Computed values

LaGe₃ (Cmcm, #63) by DFT-r2SCAN -> V/N 23 A^3/atom
Co₂Na₇RbO₆ (C2/m, #12) by DFT-r2SCAN -> V/N 15 A^3/atom; vs experiment: volume 15.90 Å³/atom (diffraction)
La5Ge2As (I4/mcm) by DFT-r2SCAN -> V/N 29 A^3/atom
C₁₆H₁₃N₃O₂ (P1̄, #2) by r2SCAN+rVV10 -> V/N 9 A^3/atom
ZnCo₂La₅ (I4/mcm, #140) by DFT-r2SCAN -> V/N 27 A^3/atom
NH4La(C2O4)(SO4)·H2O (P21/c) by r2SCAN+rVV10 -> V/N 10 A^3/atom
Ga₂Cu₅Ba (Immm, #71) by DFT-r2SCAN -> V/N 17 A^3/atom
Co4PdSe8 (F-43m) by DFT-r2SCAN -> V/N 19 A^3/atom
IrCaLiH₆ (F4̄3m, #216) by DFT-r2SCAN -> V/N 10 A^3/atom
Ni₂ScTh₂ (P4/mbm, #127) by DFT-r2SCAN -> V/N 21 A^3/atom
C8H24AsInSi2 (P-1) by r2SCAN+rVV10 -> V/N 10 A^3/atom
MoZr₆Te₂ (P6̄2m, #189) by DFT-r2SCAN -> V/N 22 A^3/atom
SnPdRhSrSb (P4/nmm, #129) by DFT-r2SCAN -> V/N 23 A^3/atom
KRbGeTeSe₂ (C2/m, #12) by r2SCAN+rVV10 -> V/N 35 A^3/atom
Al₈YCa₃ (R3m, #160) by DFT-r2SCAN -> V/N 21 A^3/atom
Ba₂GeSe₄ (Ama2, #40) by r2SCAN+rVV10 -> V/N 32 A^3/atom; vs experiment: Ba2GeSe4 (P21/m): volume 30.72 Å³/atom (diffraction)
Al₅Ag₃Ca₂ (P4̄m2, #115) by DFT-r2SCAN -> V/N 21 A^3/atom
InS₂BrO₈ (C2/m, #12) by DFT-r2SCAN -> V/N 16 A^3/atom
LuRa₂AsO₆ (Fm3̄m, #225) by DFT-r2SCAN -> V/N 14 A^3/atom
ordered Hf₀.₅Ti₀.₅Fe (Fm3̄m, #225) by DFT-r2SCAN -> V/N 14 A^3/atom
Al₅Yb₇Ge₈ (C2/m, #12) by DFT-r2SCAN -> V/N 21 A^3/atom
CeLa₅P₆ (C2/m, #12) by r2SCAN+rVV10 -> V/N 27 A^3/atom
SnLiRbTe₂ (C2/m, #12) by r2SCAN+rVV10 -> V/N 34 A^3/atom
K2CaCu6O2(AsO4)4 (C2) by r2SCAN+U -> V/N 14 A^3/atom